Calculated properties

We ran SCAN on trigonal Ni$_{3}$IrSi$_{2}$ (P-3m1, no. 164) (remark: doubtful: it includes the strain energy of another functional's geometry) and found that its formation enthalpy is -0.5 eV per atom.

When RuNi3Ge4 (Pm) (+2.4% uniaxial strain along [001]) is calculated with r2SCAN, the density of states within about 0.2 eV of the Fermi energy is 0.252 states/eV per atom.

When monoclinic TiSiO$_{4}$ (P2$_{1}$, no. 4) is calculated with PBEsol (remark: doubtful), the electron effective mass is 2.73 m_e.

When rhombohedral AlZn$_{3}$Ru$_{6}$Eu$_{10}$ (R3, no. 146) is calculated with PBE+U, the cell volume per atom is 25 Å3/atom.

We ran PBEsol on monoclinic VTi$_{2}$HfSi$_{8}$ (Pm, no. 6) and found that its formation enthalpy is -0.6 eV per atom.

When hexagonal In$_{6}$GeS (P-6m2, no. 187) (at 1 GPa) is calculated with PBE, the density of states within about 0.2 eV of the Fermi energy is 0.423 states/eV per atom.

We ran PBE on cubic Na$_{3}$SbO$_{3}$ (I-43m, no. 217) (at 6 GPa) and found that its cell volume per atom is 14 Å3/atom.

When brookite TiO$_{2}$ (Pbca, no. 61) (ε$_{biax}$ = +1.6% in the (010) plane) is calculated with Buckingham (force field), the cell volume per atom is 11 Å3/atom. Measurements on unstrained TiO2 (Pbca) find a volume of 10.72 Å³/atom (diffraction).